Q: What does r²SCAN give for LuAuSi (space group P-6m2)?
A: The K_0 is 91 GPa.

Q: What does r²SCAN give for CrTiSc2C4 (space group #71)?
A: The K_0 is 194 GPa.

Q: What does GGA-PBE give for V3N2 (space group #148)?
A: The K_0 is 251 GPa.

Q: What does GGA-PBE give for Tm2Ag5In (space group R-3m)?
A: The K_0 is 80 GPa.

Q: What does r²SCAN give for YPt2In (space group P63/mmc)?
A: The K_0 is 135 GPa.

Task: estimate the r²SCAN result for Cu3Ni (space group #221).
Answer: K_0 179 GPa

Q: What does r²SCAN give for Cu4PdYb (space group #216)?
A: The K_0 is 125 GPa.

Q: What does r²SCAN+rVV10 give for TiAgRbTe3 (space group #11)?
A: The K_0 is 28 GPa.

Task: estimate the r²SCAN+U result for UFe2O6 (space group #162).
Answer: K_0 201 GPa

Q: What does r²SCAN give for W3Re3Be2Si (space group P-62m)?
A: The K_0 is 301 GPa.

Q: What does r²SCAN give for SnCu3 (space group #194)?
A: The K_0 is 124 GPa.
In experiments on SnCu3 (Pmmn), the bulk modulus is 113.8 GPa (ultrasonic pulse-echo).

Task: estimate the r²SCAN result for Nb2CBi2 (space group #164).
Answer: K_0 38 GPa